First-principles data

Calculations on ordered Ge<sub>0.25</sub>Si<sub>0.75</sub> [#25] with DFT (PBEsol) yield a volume of 20.8 A^3/atom.

Calculations on Nb<sub>3</sub>Te<sub>4</sub> (niobium telluride) [#176] (-3% [1-100] uniaxial strain) with DFT (r2SCAN) yield a volume of 26.1 A^3/atom. Experimentally, unstrained Nb3Te4 (P63/m) has a volume of 25.69 Å³/atom (diffraction).

Calculations on ordered Ge<sub>0.4</sub>Sn<sub>0.6</sub>O<sub>2</sub> [#65] with DFT (r2SCAN) yield a calculated energy band gap of 1.82 eV.

With hybrid DFT (HSE06), we obtain for Cu2InScO4 [P312] (remark: doubtful: it includes the strain energy of another functional's geometry) an E − E(P-3m1 ordering) of 15.36 meV/atom.

Calculations on Rb<sub>2</sub>PtH<sub>4</sub> (rubidium platinum hydride) [#139] with DFT (PBEsol) yield a Hill-averaged shear modulus G<sub>H</sub> of 7.09 GPa, an E<sub>VRH</sub> of 18.50 GPa, a second-order elastic constant C<sub>11</sub> of 21.48 GPa, a second-order elastic constant C<sub>12</sub> of 11.15 GPa and a second-order elastic constant C<sub>13</sub> of 11.73 GPa.

Calculations on TaVO5 [P21/m] (at 1.5 GPa) with r2SCAN+rVV10 (remark: doubtful) yield an average electron effective mass of 3.02 mₑ.

Calculations on PtWSe<sub>4</sub> (platinum tungsten selenide) [#156] with rev-vdW-DF2 yield a volume of 21.6 A^3/atom.

With DFT (PBE), we obtain for Mg<sub>2</sub>AsCl [#160] a volume of 27.5 A^3/atom.

Calculations on LiC (lithium carbide) [#71] with DFT (PBE) yield a longest center-to-vertex distance in the C coordination polyhedron of 1.258 Å.

With DFT (PBEsol), we obtain for ordered In<sub>0.5</sub>Ga<sub>0.5</sub>P [#156] a θ<sub>D</sub> from elastic constants of 345.9 K.

With MACE-MPA-0 (machine-learned potential), we obtain for SrPbZr<sub>2</sub>O<sub>6</sub> (strontium lead zirconium oxide) [#123] a volume of 14.8 A^3/atom.

Calculations on CsCl-type CdAg with SevenNet-l3i5 (machine-learned potential) (remark: without LO-TO splitting) yield a highest optical phonon frequency at Γ of 118 cm⁻¹.